crystal & space group & case & expt. & functional & remark & theoretical smallest direct gap [eV] \\
\hline
ordered Hg$_{0.25}$Zn$_{0.75}$S & P3m1, trigonal & - & - & PBE0@PBE & - & 2.586 \\
α-PbO2-type SnO2 & Pbcn & - & SnO2 (Pbcn): band gap 3.74 eV (film, optical transmission) & HSE06 hybrid DFT & - & 2.661 \\
Hf3GeO8 & P-43m & +1% biaxial strain in the (111) plane & - & HSE06@PBE & - & 6.185 \\
TiSTe & - & sheet, on the lattice of HfSTe & - & HSE06 hybrid DFT & doubtful: the gap is so narrow that the bands may be crossed or inverted & 0.357 \\